Simulation summary

When Cu2SnCl6 (space group No. 146) is calculated with r2SCAN+D3(BJ), the cell volume per atom is 23 Å^3/atom.
When a GaAl4N5(110) slab (space group No. 87) (18.3 Å thick film) is calculated with LDA (remark: doubtful: it includes the strain energy of another functional's geometry), the surface energy per unit area is 2.5 J m-2.
When Ti4CoAl3 (space group No. 8) is calculated with r²SCAN, the cell volume per atom is 15 Å^3/atom.
We ran SevenNet-0 (machine-learned potential) on CsAgBiCl6 (space group No. 5) and found that its enthalpy of formation is -1.2 eV per atom.
We ran r2SCAN+D3(BJ) on a two-dimensional (2D) nanosheet of ThNAt (space group No. 129) (2-layer slab) and found that its ionization potential is 5.8 eV.
When a Co5InAl4(110) slab (space group No. 123) (6.0 Å thick film) is calculated with GGA-PBEsol, the surface energy per unit area is 2.2 J m-2.
When Mg2FeO4 (space group No. 70) is calculated with revTPSS, the electronic DOS in a window of about ±0.4 eV centered on the Fermi energy is 0.386 states/eV per atom, the spin polarization near the Fermi level is 100 % and the highest spin magnetic moment among all atomic sites is 3.260 μB.
We ran HISS on the (110) surface of ZrNH (space group F-43m) (3.5 Å film) and found that its electron affinity χ is 2.1 eV.
We ran r²SCAN on Mg3BeCd2Se6 (space group No. 1) and found that its calculated energy band gap is 2.4 eV.
We ran r2SCAN+D4 on Cs3Rb2AuBi2 (space group R-3m) and found that its conduction-band effective mass is 0.18 m0.
We ran HSE on Nb3WRh4Ni8 (space group I4/mmm) and found that its enthalpy of formation is -0.3 eV per atom.
When a Fe2Zr3Si4(010) slab (space group No. 12) (3.9 Å thick film) is calculated with HISS, the work function is 3.6 eV.
We ran HSE on an Al dopant on a Hg site in MgCd2HgTe4 (space group No. 121) (on 1 of 4 sublattice sites) (remark: doubtful: it includes the strain energy of another functional's geometry) and found that its substitution energy E_sub is 0.6 eV.
When RuIrCo (space group No. 107) is calculated with r²SCAN, the electronic DOS in a window of about ±0.4 eV centered on the Fermi energy is 1.043 states/eV per atom and the spin polarization near the Fermi level is -13.34 %.
When a two-dimensional (2D) nanosheet of NiV2Se6 (space group No. 12) (1 layer thick) is calculated with HSE06+D3(BJ), the calculated energy band gap is 0.0 eV.
When an YTi2Ir2(100) slab (space group No. 139) (8.4 Å thick film) is calculated with GGA-PBEsol, the work function is 3.9 eV.
When SrIn2SnO6 (space group No. 148) is calculated with HSE, the calculated direct band gap is 3.980 eV.
When a neutral Se interstitial in Sb2SeTe2 (space group No. 62) (40-atom supercell) is calculated with M08-SO (remark: doubtful), the calculated widest gap in the density of states around E_F is 2.643 eV and the calculated occupied-unoccupied gap is 2.643 eV. Measurements on undoped Sb2SeTe2 (alloy, R-3m) find a band gap of 0.38 eV (4.2 K, infrared transmission).
We ran r2SCAN+SOC on a B dopant on a Zn site in Mg5ZnO6 (space group No. 155) (on 1 of 4 sublattice sites) and found that its substitution energy E_sub is 2.1 eV.
We ran LDA on Ag9Al2Sn (space group P4/mmm) and found that its electronic DOS in a window of about ±0.4 eV centered on the Fermi energy is 0.293 states/eV per atom.
When a Pt3Sb2(110) slab (space group No. 72) (11.1 Å thick film) is calculated with r2SCAN+D3(BJ), the surface energy per unit area is 1.8 J m-2.
We ran BEEF-vdW on Hg2SnGeAs3P (space group No. 1) and found that its cell volume per atom is 28 Å^3/atom.
When a MgPtPdAl(110) slab (space group No. 216) (8.7 Å thick film) is calculated with HSE (remark: doubtful: it includes the strain energy of another functional's geometry), the surface energy per unit area is 1.2 J m-2.
We ran SOGGA on CoNi4Cu3 (space group P3m1) and found that its total magnetic moment per atom is 0.5 Bohr magnetons per atom.